{"formula": "InGaS2", "sg": "P63mc", "case": "sheet, 1 layer", "xc": "HSE06@PBE", "calculated smallest direct gap [eV]": 2.962}
{"formula": "PbCd4Se5", "sg": "Imm2", "xc": "HSE06@PBE", "calculated smallest direct gap [eV]": 1.946}
{"formula": "TiSi3C4", "sg": "#156", "xc": "HSE06", "calculated smallest direct gap [eV]": 1.796}
{"formula": "ordered Hf0.5Zr0.5O2", "sg": "#14", "xc": "PBE0@PBE", "calculated smallest direct gap [eV]": 6.346}
{"formula": "fluorite CdF2 (111) surface", "case": "15.8 Å thick", "xc": "HSE06@PBE", "calculated smallest direct gap [eV]": 5.328, "lab value": "bulk CdF2 (Fm-3m): smallest direct gap = 8.7 eV"}
{"formula": "cuprite Cu2O", "xc": "HSE06", "calculated smallest direct gap [eV]": 2.080, "lab value": "band gap = 2.17 eV (300 K, direct)"}
{"formula": "AgI", "sg": "Fm-3m", "case": "(110) surface, 12.7 Å film", "xc": "LDA", "calculated smallest direct gap [eV]": 0.745, "lab value": "bulk AgI (wurtzite, P63mc): band gap = 2.8 eV (300 K)"}
{"formula": "ordered Hf0.5Ti0.5S3", "sg": "#6", "xc": "PBE+D3(BJ)", "calculated smallest direct gap [eV]": 0.651}
{"formula": "rutile GeO2", "sg": "P42/mnm", "xc": "HSE06@PBE", "calculated smallest direct gap [eV]": 2.980, "lab value": "band gap = 4.6 eV (rutile)"}
{"formula": "Ga4TeSeS2", "sg": "Cm", "case": "sheet, 1 layer", "xc": "r²SCAN+D3(BJ)", "calculated smallest direct gap [eV]": 1.848}
{"formula": "PbMgSeTe (11-20) surface", "sg": "#160", "case": "8.5 Å thick", "xc": "PBE", "calculated smallest direct gap [eV]": 1.782}
{"formula": "AlN (001) surface", "sg": "#225", "case": "6.1 Å thick", "xc": "PBE", "calculated smallest direct gap [eV]": 3.172, "lab value": "AlN (F-43m): smallest direct gap = 5.93 eV (film, spectroscopic ellipsometry)"}
{"formula": "ordered Cd0.5Hg0.5S (100) surface", "sg": "#29", "case": "3.6 Å thick", "xc": "HSE06@PBE", "calculated smallest direct gap [eV]": 2.267}
{"formula": "pyrite-type ZnSe2", "xc": "GLLB-SC", "calculated smallest direct gap [eV]": 1.604}
{"formula": "TaVO5 (010) surface", "sg": "#11", "case": "5.6 Å thick", "xc": "r²SCANh", "calculated smallest direct gap [eV]": 3.446}
{"formula": "InGaZnO4", "sg": "R3m", "case": "(11-20) surface, 5.0 Å film", "xc": "AM05", "calculated smallest direct gap [eV]": 1.290, "lab value": "bulk InGaZnO4 (R-3m): band gap = 3.27 eV (powder, optical gap)"}